Calculated properties

Compound; Symmetry; System; Functional; Result; experimental value
Pt2SSeTe2; P3m1; -; PW91; density of states within about 0.2 eV of the Fermi level 0.498 states/eV per atom; -
Fe2PBr; R-3m; -; DFT-PBE; computed band gap 0.00 eV; -
AgP2BiTe6; -; sheet; DFT-PBE; lowest optical phonon at the zone centre (negative if imaginary) 21.13 cm⁻¹; -
CuAlTe2 (copper aluminum ditelluride); -; free-standing 2D crystal, +3% in-plane uniaxial strain perpendicular to the shortest lattice vector; optB88-vdW; computed smallest direct gap 0.683 eV; -
ordered HfW0.5Mo0.5N2; C2/m; -; DFT-PBEsol; density of states within about 0.2 eV of the Fermi level 0.243 states/eV per atom; -
BiAs3Se2Te4; Imm2; -; SCAN; density of states within about 0.2 eV of the Fermi level 0.495 states/eV per atom; -
AlAg2Co; P3m1; treated as non-magnetic; DFT (r2SCAN); density of states within about 0.4 eV of the Fermi level 0.683 states/eV per atom; -
double perovskite BiYBa2O6; -; -; DFT-PBEsol; "density 7.065 g/cm³; mean distance to the nearest neighbour 2.289 Å; lattice constant a 8.566 Å; mean distance from the Bi site to its 6 nearest neighbours 2.092 Å"; a = 8.568 Å (diffraction)
ordered Si0.5Ge0.3Sn0.2; R3m; under biaxial strain of -1.5% in the (0001) plane; PET-OMat-S (machine-learned potential); volume 23.7 Å³/atom; -
ordered Zr0.5Ti0.5N; R-3m; -; PET-MAD-S 1.6 (machine-learned potential); volume 10.8 Å³/atom; -
ordered Ga0.5Al0.5As; P3m1; under biaxial strain of +2.4% in the (0001) plane; DFT (r2SCAN); strain normal to the (0001) plane -0.871 %; -
ordered Sn0.5Ge0.5N; Ima2; -; DFT-PBEsol; hole mass (harmonic mean over directions) 0.553 m_e; -